Q: What does r2SCAN+rVV10 give for alpha-AlAsO4?
A: The mean atomic volume is 13.3 Å³/atom.
When it is measured, the volume is 13.61 Å³/atom (173 K, diffraction).